Simulation summary

- WCuAl10 in R-3: PET-OMat-S (machine-learned potential) lowest optical phonon frequency at Γ (imaginary shown as negative) 51.14 1/cm
- LaNi2Si3 in #191: PET-OMat-S (machine-learned potential) (remark: without LO-TO splitting) top zone-centre optical mode 370 1/cm
- LaNiBN in #129, under biaxial strain of +1.6% in the (110) plane: DFT (PBE) electronic DOS in a window of about ±0.2 eV centered on the Fermi energy 0.445 states/eV per atom
- ScGa2AlS6 in #146: DFT (PBEsol) lowest optical phonon frequency at Γ (imaginary shown as negative) 80.36 1/cm, mean clamped-ion dielectric constant 9.597, long-wavelength index of refraction (isotropic average) 3.098
- Pt4Pd2Ge3 in Amm2: DFT (PBE) formation enthalpy -0.41 eV atom⁻¹
- ZrTi7Si8 in #38: DFT (r2SCAN) (remark: doubtful: it includes the strain energy of another functional's geometry) formation enthalpy -0.51 eV atom⁻¹
- Na4TeO5 in #2, under biaxial strain of -2.4% in the (100) plane: PET-OMat-S+D3(BJ) (machine-learned potential) energy relative to the unstrained structure 6.898 meV per atom, direction-averaged in-plane stress σip (positive for tension) -3.971 GPa
- HfNbO4 in #11: DFT (PBE) electronic DOS in a window of about ±0.4 eV centered on the Fermi energy 0.349 states/eV per atom
- GeZr2O6 in I4/mmm: DFT (PBEsol) formation enthalpy -2.66 eV atom⁻¹
- Ga4P3As in Cm, +3% uniaxial strain along [010]: PET-OMAD-S (machine-learned potential) mean atomic volume 21.0 Å³/atom
- orthorhombic zinc monoarsenide, +2.4% uniaxial deformation along [010]: DFT (PBE) mean atomic volume 20.3 Å³/atom; vs observed: unstrained ZnAs (Pbca): volume = 19.46 Å³/atom (100 K, diffraction)
- wurtzite aluminium nitride in #186, under biaxial strain of +0.75% in the (0001) plane: WC calculated smallest direct gap 3.830 eV; vs observed: unstrained AlN (wurtzite, P63mc): band gap = 6.3 eV (298 K)
- MgCdTi4O8 in #216: DFT (PBEsol) electronic DOS in a window of about ±0.4 eV centered on the Fermi energy 0.554 states/eV per atom, spin polarization around the Fermi energy 10.03 %, largest local spin magnetic moment μ_spin 0.369 μ_B
- PdPtSn8 in C222: PW91 electronic DOS in a window of about ±0.2 eV centered on the Fermi energy 0.382 states/eV per atom
- Sn2ZrTiO6 in #38: RPBE formation enthalpy -2.27 eV atom⁻¹
- hcp metallic silver, relaxed from hcp: DFT (r2SCAN) calculated VBM–CBM gap 0.00 eV; vs observed: Ag (Fm-3m): band gap = 0 eV (a metal, no gap)